Formula	Symmetry	System	experimental value	Functional	Remark	Result
AlB2-type NbB2	P6/mmm	-	-	DFT (r2SCAN)	-	bulk resistivity × MFP, basal plane 6.032 10⁻¹⁶ Ω m²; (ρλ)_c 6.009 10⁻¹⁶ Ω m²
AlAs (aluminium arsenide)	-	uniaxially strained by +1% along [001]	unstrained AlAs (zincblende, F-43m): density = 3.7 g/cm³ (298 K)	DFT (PBEsol)	-	ρ 3.682 g/cm^3; average nearest-neighbor distance ⟨d_NN⟩ 2.462 Å; shortest center-to-vertex distance in the Al coordination polyhedron 2.462 Å; d_max from Al to its first coordination shell 2.462 Å; average strain perpendicular to the loading direction -0.329 %
HfMoVC2 (hafnium molybdenum vanadium carbide)	R3m	-	-	DFT (r2SCAN)	-	V/N 12 Å³ per atom
hcp magnesium metal	-	-	volume = 23.24 Å³/atom (diffraction)	DFT-LDA	-	V/N 22 Å³ per atom
WRuSi	F-43m	-	-	MACE-MPA-0 (machine-learned potential)	-	ΔE_f -0.1 eV per atom
rock-salt caesium fluoride	Fm-3m	-	volume = 27.11 Å³/atom (diffraction)	DFT (PBEsol)	-	V/N 26 Å³ per atom
hcp rhenium	-	ε_biax = -3% in the (10-10) plane	-	DFT (PBEsol)	-	density of electronic states g(E) within roughly 0.2 eV on either side of the Fermi level 0.872 states/eV per atom; direction-averaged ω_p 7.899 eV; direction-averaged ρλ 5.319 10⁻¹⁶ Ω m²; elastic strain energy 60.99 meV/atom; mean in-plane normal stress in the tension-positive convention -23.25 GPa
rock-salt strontium sulphide	-	uniaxially strained by -0.5% along [001]	-	PW91	-	harmonic mean of the directional hole effective masses 0.520 m₀
Co2ZrSi2 (cobalt zirconium silicide)	Fmmm	-	-	DFT (PBEsol)	-	density of electronic states g(E) within roughly 0.4 eV on either side of the Fermi level 0.576 states/eV per atom; isotropic shear modulus μ (Hill approximation) 118.1 GPa; aggregate Young's modulus Y (VRH) 296.1 GPa; maximum zone-centre vibrational frequency of the computational cell 514.0 1/cm; VRH Poisson's ratio 0.253; longitudinal wave speed c_L in a polycrystal 7.307 km/s
Ag3Ir intermetallic	Pm-3m	-	-	DFT-LDA	-	calculated E_gap 0.0 eV
NaNCO	R3m	-	-	DFT (PBE)	-	harmonic mean of the directional hole effective masses 2.635 m₀
InAlP2 (indium aluminum phosphide)	R-3m	-	-	GFN1-xTB (tight binding)	doubtful: it relaxed to a cell whose proportions differ from the given one's by over 8%	V/N 19 Å³ per atom